formula, symmetry, case, theory, volume [Å³ per atom], expt.
Ta5 W3, "R32, rhombohedral", -, r²SCAN, 18, -
CsHgScF6, P312, -, PET-MAD-S 1.6 (machine-learned potential), 21, -
F8 Li2 U1, "I4/mmm, tetragonal", -, HSE, 13, -
Cd2Al2Se3Te2, P-3m1, +1.5% biaxial strain in the (0001) plane, HSE06+D3, 28, -
Bi1 Mg1 S1 Se1, "R3m, rhombohedral", -, GGA-PBEsol, 22, -
strontium zirconate, "Cmcm, orthorhombic", -, r²SCAN, 14, SrZrO3 (Pnma): volume 13.79 Å³/atom (diffraction)
Hg3 S4 Sn1, "P-43m, cubic", +2% biaxial strain in the (001) plane, GGA-PBEsol, 27, -
europium(II) iodide, "Pnma, orthorhombic", -, GGA-PBEsol, 39, "volume 41.82 Å³/atom (293 K, diffraction)"
Pt4 Ti5 W1, "P4/mmm, tetragonal", -, GGA-PBEsol, 15, -
P1 Si1 Ti1, "P4/nmm, tetragonal", -, DFT-LDA, 14, -
C3 Ge1 Si3 Sn1, "P3m1, trigonal", -2% uniaxial strain along [0001], GFN1-xTB (tight binding), 14, -
Cr1 O12 W3, "Cm, monoclinic", -, r²SCAN, 14, -
MgCd3SSe3, P3m1, -4.5% biaxial strain in the (0001) plane, SevenNet-0 (machine-learned potential), 27, -
TaNbW2, Fm-3m, -, HSE, 17, -
Ga2 Mg3 O6, "R3m, rhombohedral", -, GGA-PBEsol, 11, -
HgGeSe, Pmn21, +1.2% biaxial strain in the (001) plane, DFT-LDA, 24, -